rhombohedral MgHg4S4Se (No. 160), +1.6% (0001) biaxial strain by DFT (PBEsol) (remark: without LO-TO splitting) → ω_max(Γ) 342 cm⁻¹
Mg5PdSn (P4/mmm) by PET-OMat-S (machine-learned potential) (remark: without LO-TO splitting) → ω_max(Γ) 283 cm⁻¹
tetragonal ordered Hf1.5Zr0.5Sn (No. 115), (001) biaxial strain, ε∥ = -1.5%, ε⊥ = 0 by DFT (PBEsol) (remark: without LO-TO splitting) → ω_max(Γ) 238 cm⁻¹
δ-Al3Ni2 (No. 164), shear strain of +2.25% between the [0001] and [11-20] directions by HSE06 hybrid DFT (remark: without LO-TO splitting) → ω_max(Γ) 379 cm⁻¹
trigonal In4NP3 (No. 156) by DFT (PBEsol) (remark: without LO-TO splitting) → ω_max(Γ) 497 cm⁻¹
monoclinic Pb2ZnSeS2 (No. 15) by r2SCAN meta-GGA (remark: without LO-TO splitting) → ω_max(Γ) 315 cm⁻¹
orthorhombic AgCNSe (No. 58) by PET-OMat-S (machine-learned potential) (remark: without LO-TO splitting) → ω_max(Γ) 2160 cm⁻¹
Cs2CaCl2I2 (I4/mmm) by MACE-MPA-0 (machine-learned potential) (remark: without LO-TO splitting) → ω_max(Γ) 211 cm⁻¹
orthorhombic ordered In0.8Al0.2As (No. 44) by r2SCAN meta-GGA (remark: without LO-TO splitting) → ω_max(Γ) 341 cm⁻¹
tetragonal Zr2PdH2 (No. 139) by DFT (PBEsol) (remark: without LO-TO splitting) → ω_max(Γ) 1164 cm⁻¹
rhombohedral HgBe4STe4 (No. 160) by PET-MAD-S 1.6 (machine-learned potential) (remark: without LO-TO splitting) → ω_max(Γ) 567 cm⁻¹
trigonal BaCaLi2Zn2 (No. 164) by r2SCAN meta-GGA (remark: without LO-TO splitting) → ω_max(Γ) 303 cm⁻¹
orthorhombic Ta6NiPt3 (No. 38), -0.75% (100) biaxial strain by EAM (force field) (remark: without LO-TO splitting) → ω_max(Γ) 178 cm⁻¹
tetragonal TiWGe (No. 107) by optB88-vdW (remark: without LO-TO splitting) → ω_max(Γ) 282 cm⁻¹
hexagonal Ti4C2SSe (No. 187) by HSE06 hybrid DFT (remark: without LO-TO splitting) → ω_max(Γ) 612 cm⁻¹
monoclinic ZrGe2O6 (No. 8) by DFT (PBEsol) (remark: without LO-TO splitting) → ω_max(Γ) 819 cm⁻¹
rhombohedral SrIr2Zn (No. 166) by r2SCAN meta-GGA (remark: without LO-TO splitting) → ω_max(Γ) 251 cm⁻¹
B8 baria by PET-OMat-S (machine-learned potential) (remark: without LO-TO splitting) → ω_max(Γ) 410 cm⁻¹ [expt.: BaO (Fm-3m): highest zone-centre phonon = 146 cm⁻¹ (infrared TO mode)]
hexagonal AuLiIn2O4 (No. 187), under 4 GPa pressure by HSE06 hybrid DFT (remark: without LO-TO splitting) → ω_max(Γ) 929 cm⁻¹
orthorhombic ordered AlAs0.75Sb0.25 (No. 25), +0.5% (001) biaxial strain by r2SCAN meta-GGA (remark: without LO-TO splitting) → ω_max(Γ) 377 cm⁻¹
monoclinic Pb3Zn2STe4 (No. 8) by DFT (PBEsol) (remark: without LO-TO splitting) → ω_max(Γ) 288 cm⁻¹
rhombohedral Cd2Mg5Se7 (No. 160) by MACE-MPA-0+D3(BJ) (machine-learned potential) (remark: without LO-TO splitting) → ω_max(Γ) 319 cm⁻¹
monoclinic HfTa4 (No. 12) by DFT (PBEsol) (remark: without LO-TO splitting) → ω_max(Γ) 139 cm⁻¹
tetragonal MnFeIr2 (No. 119) by PET-OMat-S (machine-learned potential) (remark: without LO-TO splitting) → ω_max(Γ) 239 cm⁻¹